Q: What does r²SCAN give for Ir3Co (No. 221)?
A: The mean atomic volume is 13.5 Å³ per atom.

Task: estimate the r2SCAN+rVV10 result for AgCoP2S6 (C2).
Answer: mean atomic volume 19.2 Å³ per atom

Q: What does r2SCAN+rVV10 give for Y2N (No. 166)?
A: The mean atomic volume is 21.0 Å³ per atom.

Task: estimate the r2SCAN+rVV10 result for ReCuNaCl6 (No. 4).
Answer: mean atomic volume 22.9 Å³ per atom

Q: What does r²SCAN give for Si4BC4P (No. 160)?
A: The mean atomic volume is 10.7 Å³ per atom.

Task: estimate the r²SCAN result for Sc2CO (No. 141).
Answer: mean atomic volume 11.9 Å³ per atom

Task: estimate the r2SCAN+rVV10 result for Zn5CaSr3Na2Si5 (No. 160).
Answer: mean atomic volume 22.3 Å³ per atom

Q: What does r²SCAN give for PrTh3Al8 (Pmmn)?
A: The mean atomic volume is 23.6 Å³ per atom.

Task: estimate the r²SCAN result for Th3Sr2Ge3C (No. 193).
Answer: mean atomic volume 26.1 Å³ per atom

Q: What does r2SCAN+U give for Mo4WFe5Sr10O30 (No. 2)?
A: The mean atomic volume is 12.4 Å³ per atom.

Q: What does r2SCAN+rVV10 give for CsBa5Ti17NbSb24 (Fmm2)?
A: The mean atomic volume is 24.8 Å³ per atom.

Task: estimate the r2SCAN+U result for SrCa2N2 (Pbcn).
Answer: mean atomic volume 18.5 Å³ per atom

Q: What does r²SCAN give for Al3SbBr6 (P21)?
A: The mean atomic volume is 34.9 Å³ per atom.

Q: What does r²SCAN give for Re2Hf3N (No. 213)?
A: The mean atomic volume is 15.9 Å³ per atom.

Task: estimate the r2SCAN+U result for iron tungstate (No. 65).
Answer: mean atomic volume 10.9 Å³ per atom
Experimentally, FeWO4 (P2/c) has a volume of 11.13 Å³/atom (diffraction).

Q: What does HSE give for IrY3O6 (No. 148)?
A: The mean atomic volume is 13.7 Å³ per atom.

Task: estimate the r²SCAN result for magnesium hafnate (No. 148).
Answer: mean atomic volume 11.5 Å³ per atom

Q: What does r²SCAN give for CdLi6Ge3Te2S8 (No. 5)?
A: The mean atomic volume is 22.4 Å³ per atom.

Q: What does r²SCAN give for Zr2Hf2MgLi6N8 (No. 166)?
A: The mean atomic volume is 10.3 Å³ per atom.

Task: estimate the r²SCAN result for ReWLa2N6 (No. 148).
Answer: mean atomic volume 12.5 Å³ per atom

Q: What does r2SCAN+rVV10 give for WGa2N4 (No. 148)?
A: The mean atomic volume is 13.6 Å³ per atom.

Q: What does r2SCAN+D4 give for Bi17Se4 (No. 166)?
A: The mean atomic volume is 33.9 Å³ per atom.

Q: What does HSE give for Sn4TiBe5Cu4Li6S20 (No. 82)?
A: The mean atomic volume is 18.9 Å³ per atom.

Task: estimate the r²SCAN result for ReW4 (No. 87).
Answer: mean atomic volume 15.7 Å³ per atom

Q: What does r²SCAN give for InTa36Si17C18 (No. 187)?
A: The mean atomic volume is 13.8 Å³ per atom.

Task: estimate the r²SCAN result for AlVSi10C12 (No. 111).
Answer: mean atomic volume 10.6 Å³ per atom

Task: estimate the r²SCAN result for Pd6Ba9N2 (No. 148).
Answer: mean atomic volume 30.6 Å³ per atom

Task: estimate the r²SCAN result for Sn4ZnPt5Pd4Sc5 (No. 156).
Answer: mean atomic volume 18.4 Å³ per atom

Q: What does GGA-PBEsol give for Cu3Hf8YLuCa3SrTe6 (No. 139)?
A: The mean atomic volume is 24.6 Å³ per atom.

Q: What does HSE give for β-molybdenum(VI) oxide?
A: The mean atomic volume is 13.8 Å³ per atom.
Experiment gives MoO3 (Pnma) a volume of 12.68 Å³/atom (diffraction).

Task: estimate the r2SCAN+U result for SnTiO3 (No. 87).
Answer: mean atomic volume 14.4 Å³ per atom

Task: estimate the r2SCAN+rVV10 result for Cs2C12Te3 (No. 6).
Answer: mean atomic volume 21.3 Å³ per atom